DFT results

Within r²SCAN, hexagonal La2O2S (P-3m1) is found to have a bulk modulus of 104 GPa.
NbCoRu (P63/mmc) was studied in r²SCAN, where its bulk modulus equals 249 GPa.
Within r²SCAN+D4, BiGeTe3 (P-31m, No. 162) is found to have a bulk modulus of 22 GPa.
Within r²SCAN+rVV10, La16Pd15ZnSb32 (I-42m, No. 121) is found to have a bulk modulus of 71 GPa.
Within r²SCAN+U, Gd2Ti2O7 (Fd-3m, No. 227) is found to have a bulk modulus of 201 GPa. Experimentally, Gd2Ti2O7 (Fd-3m) has a bulk modulus of 176 GPa (high-pressure X-ray diffraction).
Within r²SCAN, RhBO3 (R-3c, No. 167) is found to have a bulk modulus of 231 GPa.
CaAu (Cmcm, No. 63) was studied in r²SCAN+rVV10, where its bulk modulus equals 56 GPa.
LaNi3Ge2 (Imma, No. 74) was studied in r²SCAN, where its bulk modulus equals 130 GPa.
Within r²SCAN, Zr5AgSb3 (P6_3/mcm, No. 193) is found to have a bulk modulus of 121 GPa.
Zr2RhGe2 (C2/m, No. 12) was studied in r²SCAN, where its bulk modulus equals 157 GPa.
Within r²SCAN+rVV10, Y2Si3O3N4 (P2_1, No. 4) is found to have a bulk modulus of 173 GPa.
Within r²SCAN, HgV4O10 (C2/m) is found to have a bulk modulus of 69 GPa.
Within LDA, Sc3HfSi8 (Pmm2, No. 25) is found to have a bulk modulus of 115 GPa.
Bi2Ru2O7 (Fd-3m) was studied in GGA-PBEsol, where its bulk modulus equals 193 GPa.
Within r²SCAN, K4P3 (Cmcm) is found to have a bulk modulus of 19 GPa.
Within r²SCAN, 2H-CuScO2 is found to have a bulk modulus of 150 GPa.